Calculated properties

We ran DFT (PBEsol) on CaFe<sub>2</sub>AsP [P4/mmm, No. 123] and found that its theoretical density is 5.78 g/cm3 and its density of states at the Fermi level is 0.44 per eV per atom.
When Cs2GeHgO4 [I-4, #82] is calculated with r2SCANh, the average volume per atom is 19.6 Å³/atom.
We ran DFT (r2SCAN) on MgFeScS<sub>4</sub> [Imma, No. 74] and found that its average volume per atom is 20.1 Å³/atom.
We ran DFT (r2SCAN) on VMnAs [P4/nmm, No. 129] and found that its net spin moment is 0.00 Bohr magnetons per atom.
When NaCl-type SrS is calculated with r2SCAN+rVV10, the bulk modulus is 54 GPa. Measurements on SrS (Fm-3m) find a bulk modulus of 58 GPa (powder).
When MgB<sub>2</sub>O<sub>4</sub> [C2/c, No. 15] is calculated with DFT (r2SCAN), the net spin moment is 0.00 Bohr magnetons per atom.
We ran r2SCAN+rVV10 on CdAs<sub>2</sub> [I4<sub>1</sub>22, No. 98] and found that its shear modulus G is 22 GPa and its modulus of elasticity in tension is 57 GPa.
When Cs<sub>5</sub>AuSn<sub>4</sub> [Cc, No. 9] is calculated with DFT (r2SCAN), the calculated E<sub>g</sub> is 1.17 eV.
When CsTaTe3 [P63/mmc] is calculated with DFT (r2SCAN), the net spin moment is 0.00 Bohr magnetons per atom.
We ran hybrid DFT (HSE06) on NaMnF<sub>3</sub> [Cmcm, No. 63] and found that its average volume per atom is 12.5 Å³/atom. As measured, NaMnF3 (Pnma) has a volume of 12.76 Å³/atom (diffraction).
When KAu<sub>4</sub>Sn [Cmmm, No. 65] (non-spin-polarized) is calculated with DFT (r2SCAN), the formation enthalpy is -0.21 eV per atom.
We ran constrained RPA (on PBEsol's bands without spin) on CsVCl<sub>3</sub> [Pm-3m, No. 221] and found that its constrained-RPA on-site interaction U for the frontier d manifold is 4.3 eV, its cRPA Hund's coupling J for the frontier d bands is 0.42 eV, its U_cRPA/W for the frontier d states is 1.44 and its ratio (cost of electron transfer between two ions)/(orbital broadening by hopping) is 2.38.
We ran r2SCAN+rVV10 on NaPo [P63/mmc] and found that its theoretical density is 5.71 g/cm3, its ΔE vs. competing phases is 39 meV/atom and its crystal binding energy relative to isolated atoms is 2.48 eV per atom.
When Sc<sub>3</sub>Pd<sub>3</sub>BeSi<sub>2</sub> [P-62m, No. 189] is calculated with DFT (r2SCAN), the net spin moment is 0.00 Bohr magnetons per atom.
When AuAlO<sub>2</sub> [I-4m2, No. 119] is calculated with hybrid DFT (HSE06), the formation enthalpy is -1.83 eV per atom.
We ran r2SCAN+rVV10 on (NH<sub>4</sub>)<sub>2</sub>HAsO<sub>4</sub> [P2<sub>1</sub>/c, No. 14] and found that its net spin moment is 0.00 Bohr magnetons per atom.